compound  symmetry  case  experimental value  method  remark  result
cubic C2 N4 Si1  Pn-3m  +3.6% isotropic strain within the (111) plane  -  evGW@r2SCAN  doubtful: the step to a band edge, which was taken from another method's bands, may not hold here  computed band gap 7.23 eV
orthorhombic lithium permanganate  Cmcm  -  -  DFT (PBEsol)  -  onset of strong absorption (10 per μm) 1.881 eV; reflectance at 589 nm 32.24 %; refractive index at 589 nm 3.428; extinction coefficient at 589 nm 0.794; refractive index at 193 nm 1.998; extinction coefficient at 193 nm 1.824
tetragonal Ga1 Mn6 Sn1  P4/mmm  -  -  MACE-MPA-0 (machine-learned potential)  not the ground state  elastic constant C44 97.76 GPa; Poisson's ratio (Hill average) 0.244; longitudinal speed of sound in a polycrystal 4.737 km/s; transverse speed of sound in a polycrystal 2.755 km/s; elastic Debye temperature 380.4 K
rhombohedral Fe1 Hf2 Mo3  R-3m  at the lattice parameters of Hf<sub>2</sub>Mn<sub>3</sub>Fe  -  DFT (PBEsol)  -  mean distance to the nearest neighbour 2.553 Å; mean distance from the Mo site to its 6 nearest neighbours 2.422 Å
rhombohedral Ag1 Al4 Cu3 O8  R-3m  -  -  SevenNet-0 (machine-learned potential)  -  energy of formation -2.06 eV/atom
rock-salt vanadium nitride  Fm-3m  at 12 GPa  -  r2SCAN-L  -  density of states within about 0.2 eV of the Fermi level 0.818 states/eV per atom; mean Fermi velocity 4.349 10⁵ m/s
tetragonal Ni1 Pd4 Ru4  I4/mmm  ε_[001] = +2%, uniaxial  -  DFT (PBEsol)  -  volume 13.7 Å³/atom
orthorhombic Ag1 Cu1 Mn4 Pt2  C222  -  -  BEEF-vdW  -  net moment 0.02 μB/atom
rhombohedral Ba1 Bi2 Hf1 O6  R3  -  -  DD-RSH-CAM  -  computed smallest direct gap 4.726 eV; median energy of the optical transitions 8.166 eV
triclinic C<sub>20</sub>H<sub>10</sub>N<sub>2</sub>  P-1  at 6 GPa  C20H10N2 (P-1) at ambient pressure: volume = 10.24 Å³/atom (100 K, diffraction)  DFT-LDA  -  volume 7.7 Å³/atom
orthorhombic Ba3 Ge2 O8 Sr1  Amm2  under +4.5% shear between [100] and [010]  -  DFT (PBEsol)  -  mean electron mass 0.42 m_e
triclinic F7 P1 Sn1  P-1  -  -  rVV10  -  mean electron mass 1.18 m_e